DFT results

1. ordered W0.5Mo0.5Te2, free-standing 2D crystal, under an in-plane biaxial strain of +1%: Stillinger-Weber (force field) (remark: without LO-TO splitting) top zone-centre optical mode 315 cm-1
2. pyrite-type TiO2 (space group Pa-3): SevenNet-0 (machine-learned potential) longitudinal sound velocity v_l (polycrystalline) 8.945 km s⁻¹, v_t (polycrystal) 4.661 km s⁻¹, Debye temperature from elastic constants 728.5 K; vs measured: TiO2 (P42/mnm): longitudinal speed of sound = 9.26 km/s (Voigt-Reuss-Hill average of measured elastic constants); TiO2 (rutile, P42/mnm): transverse speed of sound = 5.138 km/s (single crystal, 298 K, Hill average from single-crystal constants, ultrasonic pulse), Debye temperature = 778 K (295 K, calorimetric, specific heat)
3. Al5P2As2Sb (space group I-4m2): MACE-MPA-0 (machine-learned potential) G_Hill 36.53 GPa, E_VRH 95.21 GPa, elastic stiffness c11 135.8 GPa, elastic stiffness c12 42.11 GPa, elastic stiffness c13 64.82 GPa, elastic stiffness c33 110.9 GPa
4. wurtzite ZnO, ε_[0001] = -1.2%, uniaxial: GW (G0W0@PBEsol) calculated E_g (direct) 1.921 eV; vs measured: unstrained ZnO (P63mc): band gap = 3.35 eV (300 K)
5. Ga3AlN3P (space group P3m1), [0001], [1-100] shear strain component = +2.25%: DFT-PBE mean density of states in a window of roughly ±0.2 eV centred on E_F 0.058 states/eV per atom
6. AuBiTe2 (space group P3m1): DFT (LDA) mean density of states in a window of roughly ±0.2 eV centred on E_F 0.309 states/eV per atom, Fermi-surface average of v_F 3.428 10⁵ m/s
7. Al3As2Sb (space group P3m1): DFT-PBE volumetric mass density 3.796 g/cm^3, average nearest-neighbor distance ⟨d_NN⟩ 2.515 Å, lattice parameter a 4.171 Å, lattice parameter c 10.23 Å, ⟨d⟩ from the Al site to its 4 NNs 2.558 Å
8. Na2SrSiS4 (space group I-42m): DFT (r2SCAN) atomic volume 23.4 Å³ per atom
9. Ga3P2As (space group P3m1): DFT-PBEsol atomic volume 20.9 Å³ per atom
10. Fe2GeS2Se (space group Pc), ε_[001] = -1.6%, uniaxial: PET-OMAD-S (machine-learned potential) strain energy per atom 2.804 meV per atom, uniaxial tensile stress (negative in compression) -4.083 GPa
11. SmFe2S4 (space group Cccm): DFT-PBE atomic volume 20.0 Å³ per atom
12. α-LaB3O6, biaxial ε_∥ = +2.4%, (001) plane: HSE06@PBE calculated E_g (direct) 7.887 eV
13. TiGeO4 (space group Cmmm), biaxial ε_∥ = +1%, (100) plane: DFT-PBE (remark: doubtful) static ε_r 168.9
14. SrLaCuO4 (space group Cmcm): rSCAN (remark: doubtful: it includes the strain energy of another functional's geometry) ΔE vs. I4mm order 2.359 meV per atom
15. In4Al2As3Sb3 (space group P3m1), ε_[11-20] = -0.8%, uniaxial: DFT-PBEsol mean transverse normal strain 0.242 %
16. PtSi (space group P63mc): SCAN mean density of states in a window of roughly ±0.2 eV centred on E_F 0.287 states/eV per atom, Fermi-surface average of v_F 10.09 10⁵ m/s
17. GaS, free-standing 2D crystal: HSE06@PBE calculated E_g 3.35 eV
18. ordered Ge0.0625Si0.9375 (space group Amm2): PBE0@PBE calculated E_g 1.75 eV
19. Mg3SeTe2 (space group Imm2): DFT (LDA) (remark: without LO-TO splitting) top zone-centre optical mode 288 cm-1
20. ordered Sc0.5In0.5N (space group P4/mmm): SevenNet-l3i5 (machine-learned potential) bulk modulus 177 GPa
21. PbNi3SnS2 (space group R-3m): SevenNet-l3i5 (machine-learned potential) lowest optical-branch frequency at the BZ center (negative for an imaginary mode) 55.92 cm-1
22. Y2HfGeO7 (space group Cm): DFT-PBEsol lowest optical-branch frequency at the BZ center (negative for an imaginary mode) 95.12 cm-1, mean clamped-ion dielectric constant 3.628, directionally averaged long-wavelength refractive index 1.905
23. VWO5 (space group I4mm): DFT-PBE lattice parameter a 5.129 Å, lattice parameter c 8.998 Å, volumetric mass density 4.416 g/cm^3, average nearest-neighbor distance ⟨d_NN⟩ 1.831 Å, shortest V nearest-neighbour distance 1.807 Å, distance from V to its farthest first-shell neighbor 1.844 Å
24. ordered Ti0.5Zr0.5O2 (space group P-4m2): DFT-PBE volumetric mass density 5.173 g/cm^3, average nearest-neighbor distance ⟨d_NN⟩ 1.992 Å, lattice parameter a 3.516 Å, lattice parameter c 5.273 Å, ⟨d⟩ from the Ti site to its 4 NNs 1.963 Å; vs measured: Ti0.5Zr0.5O2 (orthorhombic, Pbcn): density = 5.15 g/cm³ (theoretical density from unit cell)